Computed values

Q: What does DFT-PBE give for Ti<sub>3</sub>Nb<sub>4</sub>Sn (Im-3m, #229)?
A: The V/N is 18.1 Å³/atom.

Task: estimate the r2SCAN+rVV10 result for KCuP (P6<sub>3</sub>/mmc, #194).
Answer: V/N 22.2 Å³/atom

Q: What does r2SCAN+U give for Ca<sub>3</sub>MoO<sub>5</sub> (P1, #1)?
A: The V/N is 14.0 Å³/atom.

Task: estimate the DFT-PBE result for MgBeB (F-43m, #216).
Answer: V/N 11.9 Å³/atom

Task: estimate the r2SCAN+rVV10 result for Rb<sub>2</sub>Mn<sub>3</sub>SnAs<sub>4</sub> (C222, #21).
Answer: V/N 25.7 Å³/atom

Task: estimate the DFT-r2SCAN result for Ti3ZnSb2 (P-4m2).
Answer: V/N 18.6 Å³/atom

Task: estimate the r2SCAN+rVV10 result for LiVTe<sub>2</sub> (C2/m, #12).
Answer: V/N 23.0 Å³/atom

Task: estimate the r2SCAN+rVV10 result for RbMnCrTe<sub>2</sub> (I-4m2, #119).
Answer: V/N 29.2 Å³/atom

Task: estimate the DFT-r2SCAN result for BaLaCo<sub>4</sub>As<sub>4</sub> (P4/mmm, #123).
Answer: V/N 18.6 Å³/atom

Q: What does r2SCAN+rVV10 give for CsLuTe<sub>2</sub> (I4/mcm, #140)?
A: The V/N is 40.9 Å³/atom.

Q: What does HSEsol give for KAuTe<sub>2</sub> (Pmmm, #47)?
A: The V/N is 36.0 Å³/atom.

Task: estimate the DFT-HSE06 result for TlAg<sub>5</sub>S<sub>3</sub> (P6<sub>3</sub>/mcm, #193).
Answer: V/N 23.7 Å³/atom

Task: estimate the r2SCAN+U result for CsF6SnV (Imma, no. 74).
Answer: V/N 17.8 Å³/atom

Q: What does r2SCAN+U give for Ni<sub>2</sub>F<sub>7</sub> (Imma, #74)?
A: The V/N is 12.1 Å³/atom.

Task: estimate the DFT-r2SCAN result for LiPaN<sub>2</sub> (I4<sub>1</sub>/amd, #141).
Answer: V/N 13.9 Å³/atom

Q: What does DFT-r2SCAN give for V<sub>6</sub>ReSb (Pm-3, #200)?
A: The V/N is 14.3 Å³/atom.

Q: What does r2SCAN+U+rVV10 give for FeMoCl6 (P-62m)?
A: The V/N is 24.8 Å³/atom.

Task: estimate the r2SCAN+rVV10 result for TiPO<sub>3</sub>F<sub>3</sub> (P2<sub>1</sub>/m, #11) (spin-paired calculation).
Answer: V/N 14.1 Å³/atom

Q: What does r2SCAN+U give for Ba<sub>2</sub>CoMnO<sub>6</sub> (Pmma, #51)?
A: The V/N is 13.5 Å³/atom.

Q: What does DFT-r2SCAN give for BaPbSiO<sub>3</sub>(SeO<sub>3</sub>) (Cm, #8)?
A: The V/N is 16.1 Å³/atom.

Q: What does DFT-r2SCAN give for Cs<sub>2</sub>ZrMo(CN)<sub>6</sub> (Fm-3m, #225)?
A: The V/N is 20.0 Å³/atom.

Task: estimate the r2SCAN+U result for VPO<sub>4</sub> (P3<sub>1</sub>21, #152).
Answer: V/N 13.8 Å³/atom
Experiment gives VPO4 (Cmcm) a volume of 10.65 Å³/atom (diffraction).

Task: estimate the DFT-r2SCAN result for YCuGe (P63/mmc) (no spin).
Answer: V/N 19.1 Å³/atom

Task: estimate the r2SCAN+rVV10 result for VF<sub>3</sub> (R-3c, #167).
Answer: V/N 12.0 Å³/atom
As measured, it has a volume of 12.95 Å³/atom (diffraction).

Task: estimate the DFT-r2SCAN result for Pt<sub>2</sub>RhO<sub>4</sub> (P4<sub>2</sub>/mmc, #131).
Answer: V/N 12.4 Å³/atom

Q: What does DFT-r2SCAN give for CaEuNH (R-3m)?
A: The V/N is 16.5 Å³/atom.

Q: What does DFT-r2SCAN give for SrCrTeF (P4/nmm, #129)?
A: The V/N is 21.9 Å³/atom.

Task: estimate the DFT-r2SCAN result for KYS<sub>2</sub> (R-3m, #166).
Answer: V/N 25.9 Å³/atom
Measurements on it find a volume of 25.54 Å³/atom (293 K, diffraction).

Task: estimate the r2SCAN+U result for Ba<sub>2</sub>YCrO<sub>6</sub> (Fm-3m, #225).
Answer: V/N 13.9 Å³/atom

Task: estimate the r2SCAN+rVV10 result for MgC<sub>2</sub>O<sub>4</sub> (P2<sub>1</sub>/c, #14).
Answer: V/N 9.8 Å³/atom

Task: estimate the DFT-r2SCAN result for SmCd<sub>3</sub> (R-3m, #166).
Answer: V/N 24.4 Å³/atom

Q: What does r2SCAN+U give for PmNiO<sub>3</sub> (Pnma, #62)?
A: The V/N is 11.1 Å³/atom.